Calculated properties

Within r2SCAN meta-GGA, MoNiIrSi$_2$ (Pbcm) is found to have a ρ of 10.18 g/cm^3, a decomposition energy (negative if stable) of 146 meV atom⁻¹, an energy of cohesion of 5.80 eV atom⁻¹ and a DOS at the Fermi level of 0.50 per eV per atom.
The (101) facet of LiAgSn$_2$F$_{10}$·2H$_2$O (P1) was studied in r2SCAN meta-GGA (remark: perhaps lowered by a distortion), where its surface energy equals 0.2 J/m2.
The (310) facet of selenospinel CuRh$_2$Se$_4$ was studied in r2SCAN meta-GGA, where its surface energy equals 0.8 J/m2.
YNb$_3$C$_3$ (R3m) was studied in r2SCAN meta-GGA, where its net magnetization equals 0.0 Bohr magnetons per atom.
LaHfO$_2$(AsO$_4$) (P$\bar{1}$) was studied in r2SCAN+rVV10, where its theoretical energy band gap equals 4.5 eV.
chromium diboride (R$\bar{3}$m) was studied in r2SCAN meta-GGA, where its average volume per atom equals 8 Å³ per atom. Measurements on CrB2 (P6/mmm) find a volume of 7.82 Å³/atom (diffraction).
CoPd11Tl4BH (P4/mmm) was studied in a learned potential, on a structure that the potential relaxed and DFT didn't, where its mean atomic volume of the structure optimised with a machine-learned potential and not with DFT equals 14.56 Å³ per atom, its MLIP formation energy (MLIP-relaxed structure, no DFT relaxation) equals -0.281 eV atom⁻¹ and its MLIP energy above competing phases (MLIP-relaxed structure, no DFT relaxation) equals 54 meV atom⁻¹.
Within r2SCAN meta-GGA, SrNi$_2$C$_2$ (Pbam) is found to have a ρ of 4.90 g/cm^3, a decomposition energy (negative if stable) of 102 meV atom⁻¹, an energy of cohesion of 5.31 eV atom⁻¹ and a DOS at the Fermi level of 0.20 per eV per atom.
Within r2SCAN+rVV10, LaSbTe$_3$ (P2$_1$/m) is found to have a ρ of 6.75 g/cm^3, a decomposition energy (negative if stable) of 99 meV atom⁻¹, an energy of cohesion of 3.84 eV atom⁻¹ and a DOS at the Fermi level of 0.22 per eV per atom.
Within r2SCAN meta-GGA, PrPtPb (F$\bar{4}$3m) (remark: 4f moments left out; the magnetic order is undecided) is found to have a net magnetization of 0.2 Bohr magnetons per atom.
ZrTa$_2$O$_7$ (C2/c) was studied in r2SCAN+rVV10, where its ρ equals 7.72 g/cm^3, its decomposition energy (negative if stable) equals 23 meV atom⁻¹ and its energy of cohesion equals 7.57 eV atom⁻¹.
Mg$_7$Cd$_2$Fe$_{21}$O$_{39}$N (Cm) was studied in r2SCAN meta-GGA, where its formation energy per atom equals -1.8 eV atom⁻¹.
MnScO3 (P-1) was studied in r2SCAN+U, where its ρ equals 4.43 g/cm^3. In experiments on MnScO3 (hexagonal, LuMnO3 type, P63cm), the density is 4.48 g/cm³ (X-ray).
Within HSE06 hybrid DFT, Mg$_3$(BO$_3$)(CO$_3$)(OH) (P$\bar{1}$) is found to have a theoretical energy band gap of 7.1 eV.
Within r2SCAN meta-GGA, the (0001) facet of Ir$_3$B (R$\bar{3}$c) is found to have a surface energy of 2.0 J/m2.
Cs$_6$K$_2$AuTl$_{11}$ (R$\bar{3}$c) was studied in r2SCAN meta-GGA, where its net magnetization equals 0.0 Bohr magnetons per atom.
Y$_2$WN$_4$ (Fd$\bar{3}$m) was studied in r2SCAN meta-GGA, where its rigidity modulus equals 95 GPa and its tensile modulus equals 243 GPa.
Ag$_2$Zn$_2$SiO$_5$ (P2$_1$/c) was studied in r2SCAN meta-GGA, where its ρ equals 5.22 g/cm^3, its decomposition energy (negative if stable) equals 65 meV atom⁻¹ and its energy of cohesion equals 4.32 eV atom⁻¹.
yttrium arsenate (Cmcm) was studied in a fit to the RPA's screening (on r2SCAN's bands), where its inverse screening length equals 1.37 Å⁻¹.
Within G0W0 with the Bethe-Salpeter equation (from r2SCAN), BeB2O4 (Pc) (remark: estimated for the indirect exciton, with the direct one at 10.88 eV) is found to have a theoretical optical gap E$_{opt}$ from G_0W_0 plus the Bethe-Salpeter equation of 10.77 eV.
Within r2SCAN meta-GGA, AlCr3Te6 (P-31m) is found to have a ρ of 6.12 g/cm^3, a decomposition energy (negative if stable) of 86 meV atom⁻¹, an energy of cohesion of 3.17 eV atom⁻¹ and a DOS at the Fermi level of 0.45 per eV per atom.
Within r2SCAN+U, Na2Fe2F7 (Imma) is found to have a formation energy per atom of -2.8 eV atom⁻¹.
Within r2SCAN+DMFT at 600 K with a fixed double counting, FeCoGe4 (P4/nbm) (double counting: fixed, kelvin: 600) is found to have a proportion of states on the magnetic ions at the poorer edge of the DMFT band gap, defined as 0 if the gap is absent or set by a broad band of 0.00 %.
Zr3B4 (Immm) was studied in r2SCAN meta-GGA, where its formation energy per atom equals -0.9 eV atom⁻¹.